Calculated properties

[r²SCAN+U] Zr₂CoCa₂O₇ (No. 15): volume = 14 Å3/atom
[r²SCAN+rVV10] LiBF4 (P-42m): volume = 11 Å3/atom; vs observed: LiBF4 (P3121): volume = 12.67 Å³/atom (200 K, diffraction)
[r2SCAN] BaPdH3 (P63/mmc): volume = 14 Å3/atom
[HSE06] Rb2FeF6 (I4/mmm): volume = 18 Å3/atom
[r²SCAN+D4] (As4S4)2(SCl2) (P1): volume = 28 Å3/atom
[PBE] SnCrCuS₄ (No. 74): volume = 19 Å3/atom
[r²SCAN0] BeCO3 (C2221): volume = 7 Å3/atom
[r²SCAN+U] Ca2Fe3O8 (P-1): volume = 12 Å3/atom
[r²SCAN+rVV10] Na₂RuO₆H₆ (No. 2): volume = 9 Å3/atom
[r²SCAN+rVV10] Cu₃Tl₂O₄ (No. 12): volume = 16 Å3/atom
[r²SCAN+rVV10] AgTcCl6 (Pc): volume = 23 Å3/atom
[r2SCAN] Cr₉PdRb₂S₁₆ (No. 1): volume = 19 Å3/atom
[r2SCAN] Cs2NiO3 (Cmcm): volume = 22 Å3/atom
[r2SCAN] La₃C₁₄ (No. 12): volume = 12 Å3/atom
[r2SCAN] RhNi₃Rb₄O₈ (No. 38): volume = 20 Å3/atom
[r2SCAN] GaMnAg₂Te₄ (No. 31): volume = 28 Å3/atom
[r2SCAN] Ni2MnGa (Fm-3m): volume = 12 Å3/atom
[r²SCAN+U] Na2LiNi3O8 (R-3m): volume = 11 Å3/atom
[PBE] Ce2TiN3 (Immm): volume = 14 Å3/atom
[PBE] SnRh₆CrC (No. 216): volume = 14 Å3/atom
[r2SCAN] skutterudite CoP₃: volume = 14 Å3/atom; vs observed: volume = 14.33 Å³/atom (diffraction)
[r2SCAN] KClO₃ phase II: volume = 16 Å3/atom; vs observed: KClO3 (P21/m): volume = 17.05 Å³/atom (diffraction)
[PBE] Fe₂Sc₁₃Sb₃ (No. 174): volume = 22 Å3/atom
[r²SCAN+rVV10] In₅CuTe₈ (No. 111): volume = 34 Å3/atom